First-principles data

Crystal	Space group	System	Method	Remark	V/N [Å³/atom]	measured
GeO4Si	P1	(100)-plane biaxial strain: +1%	DFT-r2SCAN	-	13.2	-
BSeCl	Amm2	+2% uniaxial strain along [010]	HSE06+D3	-	26.8	-
S2Se2SnW	R3m	-	DFT (LDA)	-	20.2	-
rock-salt TaC	Fm-3m	-1.6% biaxial strain in the (110) plane	rev-vdW-DF2	-	10.8	unstrained TaC (Fm-3m): volume 11.04 Å³/atom (diffraction)
As2STe2	R-3m	-	rev-vdW-DF2	-	25.6	-
Ag2S5Sb2Se	Cm	-	mBEEF	-	23.2	-
F8MgSb2	C2/m	-	DFT (LDA)	doubtful: it relaxed to a cell whose proportions differ from the given one's by over 8%	13.5	-
Ga2In2N2PSb	Pm	-	DFT-r2SCAN	-	19.3	-